Calculated properties

Formula & Space group & System & experiment & Theory & Remark & Result \\
\hline
SnO2 & P3221 & - & SnO2 (P42/mnm): volume 11.92 Å³/atom (diffraction) & DFT (PBEsol) & - & volume 16 Å³ per atom \\
CdS & R3m & - & - & DFT (PBE) & - & lattice constant a 4.200 Å; lattice constant c 71.88 Å \\
LaBa$_2$TaO$_6$(010) slab & C2/m & thickness t = 9.1 Å & - & PW91 & - & electron affinity 2.5 eV \\
C15 ZrV$_2$ & - & cobalt-on-vanadium substitution (Co$_{V}$), on 1 of 16 sublattice sites & - & SevenNet-0 (machine-learned potential) & - & substitution energy -1.2 eV \\
beta-FeB & Pnma & Co substituting for Fe, 12.5% Co & - & DFT (PBE) & - & lattice constant a 5.373 Å; lattice constant b 2.965 Å; lattice constant c 3.980 Å; mean distance from the doped site to its 7 nearest neighbours 2.123 Å; change in volume per atom -0.274 % \\
Ba4Se3S & Pm-3m & - & - & DFT (PBE) & - & static permittivity 16 \\
SnSi4Ge5 & I-4 & - & - & PET-MAD-S 1.6+D3(BJ) (machine-learned potential) & - & bulk modulus 74 GPa \\
FeNi2 & I4/mmm & - & - & EAM (force field) & - & elastic constant C44 116.6 GPa \\
AlB3N4 & P-43m & - & - & DFT (PBE) & - & highest zone-centre vibration of the computed cell 1015 cm⁻¹; energy of mixing from BN and AlN in the F-43m structure 302.0 meV/atom \\
Mo$_3$Al & Immm & - & - & PET-MAD-S 1.6 (machine-learned potential) & without LO-TO splitting & top optical phonon 360 cm⁻¹ \\
Sr$_3$Ti$_2$SnO$_9$ & P4/mmm & phosphorus-on-oxygen substitution (P$_{O}$) (site 1 of 4), on 1 of 18 sublattice sites & - & DFT (PBE) & doubtful: the moment doesn't fit the electron count, so bands are partly filled on this k-mesh & net spin moment of the cell 0.882 μB; largest spin moment on one atom 0.342 μB \\
Al$_2$NP(11$\bar{2}$0) slab & P3m1 & thickness t = 5.2 Å & - & DFT (PBE) & - & ionization potential 5.4 eV \\
TaNbN2 & Pmm2 & neutral Ta-on-Nb antisite, 32-atom cell & - & DFT (PBE) & - & mean outward shift of the defect site's first shell of neighbours -0.010 Å; largest shift of a host atom 0.011 Å \\
bcc Fe(110) slab & - & thickness t = 8.0 Å & work function 5.05 eV (bcc, single crystal, (110) face) & BLYP & - & work function 4.1 eV \\
MoSi$_4$C$_5$ & P3m1 & - & - & LAK & doubtful: the average over energy may be far from the value at the Fermi level itself, and can even change the other way & density of states within about 0.4 eV of the Fermi level 0.206 states/eV per atom \\
Ta$_2$O$_5$ & - & (010) slab, about 13 Å thick, with selenium in place of the outermost oxygen & - & DFT (PBE) & - & density of states within about 0.2 eV of the Fermi level 0.356 states/eV per atom \\